Compound, Symmetry, experiment, Method, Volume per atom [Å3/atom]
trigonal Ge4Te5, P-3m1, -, r2SCAN+D4, 27
orthorhombic ScHf2NbN4, Cmmm, -, DFT (r2SCAN), 11
monoclinic NiPt7Si8, Pm, -, DFT (r2SCAN), 15
tetragonal HgGaAlSiAs4, I-4, -, r2SCAN+rVV10, 23
orthorhombic Be2SiC2, Ibca, -, r2SCAN+rVV10, 8
Pb2Rh2O7 pyrochlore, -, -, SCAN, 12
KPrS2, R-3m, "volume = 27.77 Å³/atom (302 K, diffraction)", r2SCAN+rVV10, 28
triclinic PdCr2F8, P-1, -, r2SCAN+U, 13
Cu9Be4AuSi4B2S20, I-4, -, DFT (r2SCAN), 16
ZnBeS2, P-4m2, -, r2SCAN+rVV10, 17
orthorhombic Ca5Hg6O11, Cmcm, -, r2SCAN0, 21
cubic LiSc3O, Pm-3m, -, DFT (r2SCAN), 18
tetragonal CdBe4Te5, P-4m2, -, r2SCAN+rVV10, 25
orthorhombic ZnSnSe3, P2221, -, r2SCAN+rVV10, 27
rhombohedral CaMgS2, R-3m, -, DFT (r2SCAN), 20
orthorhombic HfW2O8, Cmmm, -, r2SCAN+rVV10, 14